Calculated properties

formula  space group  case  method  volume [Å³/atom]  lab value
InGeTe  R-3m, #166  -  r2SCAN+rVV10  31.1  -
Ga3P2As  I-4m2, #119  -  DFT-PBEsol  20.9  -
SrGa2B2O7  R32  -  DFT-PBEsol  14.6  SrGa2B2O7 (Cmcm): volume = 11.67 Å³/atom (diffraction)
tiemannite (mercury selenide)  -  -  PET-OMat-S (machine-learned potential)  30.8  volume = 27.98 Å³/atom (diffraction)
Ca2IrPt3  R-3m, #166  -  optB88-vdW  18.8  -
Sc4InN5  Immm  -  r2SCAN+D3(BJ)  11.5  -
Sc4Se3SCl4  Fmm2, #42  -2% biaxial strain parallel to (001)  r2SCAN+D3(BJ)  23.5  -
LaTiPt2Ga  I-4m2, #119  -  PET-MAD-S 1.6 (machine-learned potential)  19.9  -
Sr2AsI  R-3m  -  DFT-r2SCAN  36.2  -
Y3InN  Pm-3m  +0.75% biaxial strain in the (001) plane  BEEF-vdW  22.7  -
KTlGe2Br6  R3, #146  -  MACE-MPA-0 (machine-learned potential)  38.7  -
Ruddlesden-Popper barium orthostannate  -  -1% [001] uniaxial strain  rigid-ion Morse (force field)  16.3  unstrained Ba2SnO4 (I4/mmm): volume = 16.17 Å³/atom (diffraction)